DFT results

Q: What does r2SCAN meta-GGA give for elemental antimony (I4/mmm, No. 139) (remark: doubtful: it relaxed to a cell whose proportions differ from the given one's by over 8%)?
A: The near-Fermi-level density of states (DOS, window half-width ≈ 0.2 eV) is 0.639 states/eV per atom and the mean Fermi speed is 14.52 10⁵ m/s.

Task: estimate the vdW-DF2 result for Be2Hg2STe3 (Pmm2) (remark: without LO-TO splitting).
Answer: highest phonon wavenumber at q = 0 (without LO–TO splitting) 441 cm-1

Task: estimate the r2SCAN+D3(BJ)-ATM+SOC result for Zn5CdTe6 (P31m).
Answer: calculated band gap 1.43 eV

Q: What does WC give for CaMg2Al2Se6 (P1)?
A: The volume is 27.6 Å^3/atom.

Task: estimate the DFT-LDA result for Zr3TiN (Pm-3m, No. 221).
Answer: calculated band gap 0.00 eV

Q: What does PET-OMat-S (machine-learned potential) give for Sc2Sn (I4/mmm, No. 139) (remark: doubtful: it relaxed to a cell whose proportions differ from the given one's by over 8%)?
A: The volume is 23.2 Å^3/atom.

Task: estimate the HSE06+D3(BJ) result for GaAsSiTe (P3m1, No. 156).
Answer: calculated band gap 0.36 eV

Q: What does mBEEF give for Co4N (Pm-3m)?
A: The near-Fermi-level density of states (DOS, window half-width ≈ 0.2 eV) is 0.977 states/eV per atom, the spin polarisation of the electronic states near the Fermi level is -77.86 % and the maximum spin magnetic moment on a single atom is 2.037 μB.
In the lab, Co4N (Pm-3m) shows an ordered moment of 1.48 μB (film, for Co, 300 K, XMCD).

Q: What does DFT-LDA give for NaLuO2 (P6_3/mmc, No. 194)?
A: The ε∞ (isotropic average) is 3.740, the directionally averaged long-wavelength refractive index is 1.934 and the double refraction (ne − no) is -0.259.

Q: What does AM05 give for CuAg4In3 (P-6m2, No. 187) (remark: doubtful: it includes the strain energy of another functional's geometry)?
A: The E_f is 0.12 eV atom⁻¹.

Q: What does vdW-DF-cx give for CsKAgSb (P2_1/m, No. 11)?
A: The E_f is -0.48 eV atom⁻¹.

Task: estimate the HSE06 hybrid DFT result for LaRu2Si2N (I4/mmm, No. 139) (remark: without LO-TO splitting).
Answer: highest phonon wavenumber at q = 0 (without LO–TO splitting) 982 cm-1

Task: estimate the HSE06 hybrid DFT result for PbMgZn2Se2Te2 (Cm, No. 8) (remark: without LO-TO splitting).
Answer: highest phonon wavenumber at q = 0 (without LO–TO splitting) 259 cm-1

Task: estimate the r2SCAN meta-GGA result for Sc2ZrN3 (Immm, No. 71) (ε_[010] = -0.5%, uniaxial).
Answer: volume 11.5 Å^3/atom

Q: What does DFT (PBEsol) give for L12 VRh3 (ε_[111] = -0.75%, uniaxial)?
A: The near-Fermi-level density of states (DOS, window half-width ≈ 0.2 eV) is 0.581 states/eV per atom, the mean Fermi speed is 4.933 10⁵ m/s, the ΔE vs. the undeformed cell is 1.235 meV atom⁻¹ and the uniaxial stress (tension positive) is -4.021 GPa.

Q: What does RPA@r2SCAN give for SrPdH6 (R-3m, No. 166)?
A: The E_f is -0.23 eV atom⁻¹.

Q: What does r2SCAN meta-GGA give for Ba2AgCuTe2F2 (P-4m2) (at 4 GPa)?
A: The lattice constant a is 4.442 Å, the lattice parameter c is 9.088 Å, the theoretical density is 6.845 g/cm³, the ⟨dNN⟩ is 2.687 Å, the d_min(Cu–first shell) is 2.752 Å and the d_max from Cu to its first coordination shell is 2.752 Å.

Task: estimate the EV93 result for Li2AgPSe2S2 (Fmm2) (remark: doubtful).
Answer: electron band mass 0.62 m₀

Q: What does MACE-MPA-0 (machine-learned potential) give for ScZrGa4 (F-43m, No. 216)?
A: The polycrystalline shear modulus in the Voigt-Reuss-Hill approximation is 68.64 GPa, the E_VRH is 175.2 GPa, the c11 is 227.4 GPa, the c12 is 82.29 GPa, the c44 is 66.15 GPa and the Voigt-Reuss-Hill Poisson ratio ν_VRH is 0.277.

Q: What does GLLB-SC give for InAlPAs (P3m1, No. 156) (under 1 GPa)?
A: The calculated band gap is 2.29 eV.

Task: estimate the DFT (PBEsol) result for LiScC (F-43m, No. 216) (ε_[111] = -2%, uniaxial) (remark: doubtful).
Answer: ε∞ (isotropic average) 11.56 and directionally averaged long-wavelength refractive index 3.400

Task: estimate the DFT (PBEsol) result for gallium(III) nitride (P4_2/mnm, No. 136).
Answer: calculated minimum vertical band gap 1.881 eV
As measured, GaN (hexagonal, P63mc) has a band gap of 3.36 eV (300 K).

Task: estimate the DFT (PBEsol) result for Ca4TeSI2 (P2/m, No. 10).
Answer: wavenumber of the lowest-lying optical phonon at the Brillouin zone centre (negative if imaginary) 55.63 cm-1

Task: estimate the r2SCAN meta-GGA result for SrWS4 (I4_1/a, No. 88).
Answer: E_f -1.18 eV atom⁻¹